Simulation summary

ScCdInO4 in Imma, -1.5% axial strain in the [100] direction by PBE → a 6.376 Å, length of lattice vector b 6.550 Å, lattice constant c 9.323 Å, density ρ 5.735 g/cm3, average nearest-neighbor distance 2.164 Å, distance from indium to the closest atom in its first coordination shell 2.197 Å
SbVS4 in P-6m2 by rVV10 → density of states within about 0.2 eV of the Fermi energy 0.492 states/eV per atom, spin polarization near the Fermi level -10.22 %, isotropic shear modulus μ (Hill approximation) 14.77 GPa, Young's modulus E in the Hill approximation 39.48 GPa, c11 118.4 GPa, c12 34.93 GPa
elemental iron (Fe) in Im-3m by WC → density of states within about 0.2 eV of the Fermi energy 0.922 states/eV per atom, Fermi velocity averaged over the Fermi surface 4.418 10⁵ m/s, spin polarization near the Fermi level 38.61 %, highest spin magnetic moment among all atomic sites 2.039 Bohr magnetons [expt.: ordered moment 2.2 μB (bcc, for Fe, 0 K, neutron diffraction)]
gallium orthotantalate (GaTaO4) in Cmc21 by SCAN (remark: doubtful: it includes the strain energy of another functional's geometry) → ΔEf -2.47 eV atom⁻¹
Ru4Ge3Si in R3 by PBE → a 6.892 Å, lattice constant c 8.333 Å, density ρ 9.450 g/cm3, average nearest-neighbor distance 2.444 Å, distance from germanium to the closest atom in its first coordination shell 2.461 Å, maximum first-shell bond length around germanium 3.047 Å
W3MoS4Te4 in Pm, +3% axial strain in the [010] direction by LDA → density of states within about 0.4 eV of the Fermi energy 0.321 states/eV per atom, E_strain 8.823 meV per atom, tension-positive uniaxial stress 4.109 GPa
Ag3AuIn4N4I4 in C2, -1.2% axial strain in the [010] direction by PBE → E_strain 0.544 meV per atom, tension-positive uniaxial stress -0.521 GPa
Sr2SnS4 in Ama2, -1% axial strain in the [100] direction by r2SCAN (remark: doubtful) → harmonic average of the effective mass of holes over crystal directions 1.725 mₑ
Fe5Co2PdNi2 in P4/mmm, at 2 gigapascals by PBE → atomic volume 12.0 A^3/atom
Pt2TlS3 in P-3m1 by AM05 → calculated bandgap energy 0.87 eV
ZrVSe4 in P4/mmm by PBE (remark: doubtful) → density of states within about 0.2 eV of the Fermi energy 0.391 states/eV per atom, spin polarization near the Fermi level 35.91 %
HfZr2O6 in P-3m1 by LDA → a 3.548 Å, lattice constant c 8.691 Å, density ρ 8.009 g/cm3, average nearest-neighbor distance 2.165 Å
chalcopyrite cadmium germanium diphosphide by r2SCAN → melting point 1056 K [expt.: melting point 1073 K]
WSSe in P-6m2 by PBE+D3(BJ) → ΔEf -0.75 eV atom⁻¹
InGaAl2P4 in Cm by PBEsol → distance from gallium to the closest atom in its first coordination shell 2.350 Å, maximum first-shell bond length around gallium 2.394 Å
WVSb2 in P-6m2 by PBE → total magnetic moment per atom 0.12 Bohr magnetons per atom
YAlGa2N4 in R3m by PET-MAD-S 1.6 (machine-learned potential) → lowest optical phonon frequency at Γ (imaginary shown as negative) 94.55 1/cm
PbGa in I-4m2 by PBE → ΔEf 0.17 eV atom⁻¹
ordered Si1.5Ge0.5C in Cmc21 by PBE+D3 → density of states within about 0.4 eV of the Fermi energy 0.171 states/eV per atom
Fe3Co2Ni in P4/mmm, +2% axial strain in the [001] direction by LDA → highest spin magnetic moment among all atomic sites 2.554 Bohr magnetons, E_strain 0.590 meV per atom, tension-positive uniaxial stress 0.971 GPa
ordered Sc0.75Al0.25N in Pm by PBE → density ρ 3.534 g/cm3, average nearest-neighbor distance 2.042 Å, a 4.524 Å, length of lattice vector b 3.579 Å, lattice constant c 6.322 Å, β (conventional cell) 90.04 degrees
BST 50/50 (BaSrTi2O6) in Amm2, +2.4% (001) biaxial strain by r2SCAN → calculated bandgap energy 2.52 eV [expt.: Ba0.5Sr0.5TiO3 (alloy, Pm-3m): optical gap 3.2 eV (film, spin-coated at 8000 rpm on Si(100), annealed 850 C, reflectance Tauc plot)]
AuCuSnBi in P3m1 by r2SCAN → atomic volume 22.2 A^3/atom
BaFe2SnO6 in P4/mmm by PET-OMat-S (machine-learned potential) → c44 67.19 GPa, Poisson's ratio (Hill) 0.335
ordered W0.5Mo0.5O3 in Pm, +2% (001) biaxial strain by rev-vdW-DF2 → E_strain 8.535 meV per atom, mean in-plane stress (negative in compression) 5.291 GPa
Ta2WMo2 in Fmmm, -1.5% (001) biaxial strain by PBEsol → maximum first-shell bond length around tungsten 2.739 Å, εzz (z normal to the (001) plane) 1.458 %
IrCu3 in Pmm2 by MACE-MPA-0 (machine-learned potential) → atomic volume 12.7 A^3/atom
ordered W0.5Mo0.5Te2 in P-6m2, -1% (0001) biaxial strain by rev-vdW-DF2 → a 3.500 Å, lattice constant c 14.16 Å, density ρ 8.735 g/cm3, average nearest-neighbor distance 2.728 Å, distance from tungsten to the closest atom in its first coordination shell 2.731 Å, maximum first-shell bond length around tungsten 2.731 Å
CsCl-type TlI in Pm-3m by LDA → isotropic shear modulus μ (Hill approximation) 11.46 GPa, Young's modulus E in the Hill approximation 30.22 GPa, Poisson's ratio (Hill) 0.318, longitudinal wave speed cL in a polycrystal 2.318 km/s, transverse sound velocity vt of the polycrystalline aggregate 1.197 km/s
PdPtGeSi in Pm by MACE-MPA-0 (machine-learned potential) → isotropic shear modulus μ (Hill approximation) 51.67 GPa, Young's modulus E in the Hill approximation 138.5 GPa, Poisson's ratio (Hill) 0.340, longitudinal wave speed cL in a polycrystal 4.488 km/s, transverse sound velocity vt of the polycrystalline aggregate 2.209 km/s, θD from elastic constants 294.5 K
NiSc in Pm-3m, +3% (001) biaxial strain by LDA → atomic volume 15.0 A^3/atom [expt.: unstrained NiSc (Pm-3m): volume 15.94 Å³/atom (diffraction)]
GeSSe, 2D sheet by PBE → electron affinity (EA) 5.72 eV